Computed values

Q: What does PET-MAD-S 1.6 (machine-learned potential) give for ordered Pb2BiI0.25Br0.75 (R-3m, No. 166)?
A: The bulk modulus is 31 GPa.

Task: estimate the MEAM (force field) result for Fe3Pt intermetallic (I4/mmm, No. 139).
Answer: cell volume per atom 12.6 Å^3/atom
Measurements on Fe3Pt (Pm-3m) find a volume of 14.49 Å³/atom (diffraction).

Task: estimate the DFT (PBEsol) result for the (110) surface of Ba2Ca3Ag2 intermetallic (C2/m, No. 12) (4.2 Å thick film).
Answer: near-Fermi-level density of states (DOS, window half-width ≈ 0.2 eV) 0.906 states/eV per atom

Q: What does PET-MAD-S 1.6 (machine-learned potential) give for Sb substituting for P (9-fold site) in MgCo6P4 (P-6m2) (1 in 12)?
A: The ΔE_sub is 3.13 eV.

Q: What does DFT (r2SCAN) give for the (110) tetragonal germanium monophosphide surface (10.0 Å thick film)?
A: The γ_surf is 0.57 J/m2.

Task: estimate the rMS-RPBEl result for full-Heusler FeCo2Ge (remark: doubtful: the average over energy may be far from the value at the Fermi level itself, and can even change the other way).
Answer: near-Fermi-level density of states (DOS, window half-width ≈ 0.4 eV) 0.544 states/eV per atom and DOS spin polarization near EF -40.85 %

Q: What does MACE-MPA-0 (machine-learned potential) give for the (110) surface of nickel germanide Ni5Ge (Cmme, No. 67) (4.0 Å thick film)?
A: The γ_surf is 1.62 J/m2.

Q: What does DFT-LDA give for the cobalt antimonide Co2Sb3 (R-3c, No. 167) (remark: doubtful: the average over energy may be far from the value at the Fermi level itself, and can even change the other way)?
A: The near-Fermi-level density of states (DOS, window half-width ≈ 0.4 eV) is 0.718 states/eV per atom.

Task: estimate the DFT (PBEsol) result for the (110) surface of nickel tin antimonide NiSnSb (Pmn2_1, No. 31) (8.7 Å thick film).
Answer: near-Fermi-level density of states (DOS, window half-width ≈ 0.2 eV) 0.460 states/eV per atom

Q: What does hybrid DFT (HSE06) give for the (100) surface of Hf2Zr3Rh3 (Immm) (6.8 Å film)?
A: The computed band gap is 0.00 eV.

Q: What does rev-vdW-DF2 give for the (110) surface of Ti2TaMn intermetallic (P4/mmm, No. 123) (12.6 Å thick film) (remark: doubtful: it includes the strain energy of another functional's geometry)?
A: The γ_surf is 2.39 J/m2.

Q: What does DFT (r2SCAN) give for the (100) surface of Ir3Zn intermetallic (I4/mmm, No. 139) (3.8 Å thick film)?
A: The work function is 4.98 eV.

Q: What does AM05 give for Mg2La3Pt2AuIn (Amm2, No. 38) (remark: doubtful: it includes the strain energy of another functional's geometry)?
A: The ΔHf is -0.79 eV per atom.

Q: What does DFT (PBEsol) give for the cesium mercury thallium selenide CsHg2TlSe4 (I222, No. 23) (remark: doubtful: two programs disagree under PBEsol)?
A: The R at 589 nm is 36.24 %, the refractive index at a wavelength of 589 nm is 3.633 and the 589 nm extinction coefficient is 1.151.

Task: estimate the DFT (r2SCAN) result for a Mn atom occupying a Ni lattice site (Mn_Ni) in PtNi3 intermetallic (P6_3/mmc, No. 194) (on 1 of 18 sublattice sites).
Answer: near-Fermi-level density of states (DOS, window half-width ≈ 0.4 eV) 1.071 states/eV per atom, DOS spin polarization near EF -69.63 %, net spin magnetization integrated over the cell 19.89 μB and highest spin magnetic moment among all atomic sites 3.811 μB

Q: What does DFT (r2SCAN) give for the (100) surface of zirconium tantalum silicide ZrTaSi (P4/nmm, No. 129) (3.8 Å thick film)?
A: The near-Fermi-level density of states (DOS, window half-width ≈ 0.2 eV) is 0.980 states/eV per atom.

Q: What does DFT (PBEsol) give for a thin film exposing the (100) face of Ti2PtNi2 intermetallic (around 10 Å in thickness, indices relative to the ordered structure's axes, outermost Ni exchanged for Pd)?
A: The near-Fermi-level density of states (DOS, window half-width ≈ 0.2 eV) is 0.685 states/eV per atom.

Task: estimate the DFT (PBEsol) result for the (101) surface of Sc5Zn4Al intermetallic (P4/mmm, No. 123) (13.0 Å thick film).
Answer: work function 3.65 eV

Q: What does DFT (PBEsol) give for the neutral Ag self-interstitial (Ag_i) in Ba3Pd2Ag7 intermetallic (C2/m, No. 12) (36-atom supercell, referenced to the pure elements) (remark: doubtful)?
A: The E_f is 1.71 eV.

Task: estimate the DFT (PBEsol) result for Sc3Pt2 intermetallic (P-3m1, No. 164) (remark: without LO-TO splitting).
Answer: highest Γ-point phonon frequency 251 cm-1

Q: What does hybrid DFT (HSE06) give for the (001) surface of scandium nickel phosphide ScNiP (Pnma, No. 62) (7.0 Å thick film)?
A: The near-Fermi-level density of states (DOS, window half-width ≈ 0.2 eV) is 0.369 states/eV per atom.

Task: estimate the SevenNet-0 (machine-learned potential) result for a Sb atom occupying a Se lattice site (Sb_Se) in ordered PbSe0.5Te0.5 (R3m, No. 160) (on 1 of 7 sublattice sites).
Answer: ΔE_sub 1.20 eV

Task: estimate the DFT (r2SCAN) result for a Pd atom occupying a Pt lattice site (Pd_Pt) in Zr2PtNi2 intermetallic (P4/mbm, No. 127) (on 1 of 6 sublattice sites).
Answer: near-Fermi-level density of states (DOS, window half-width ≈ 0.4 eV) 0.640 states/eV per atom

Task: estimate the optB86b-vdW result for a Pt atom occupying a Sn lattice site (Pt_Sn) in SnSb2Te4 (R-3m, No. 166) (on 1 of 4 sublattice sites) (remark: doubtful).
Answer: net spin magnetization integrated over the cell 0.092 μB and highest spin magnetic moment among all atomic sites 0.013 μB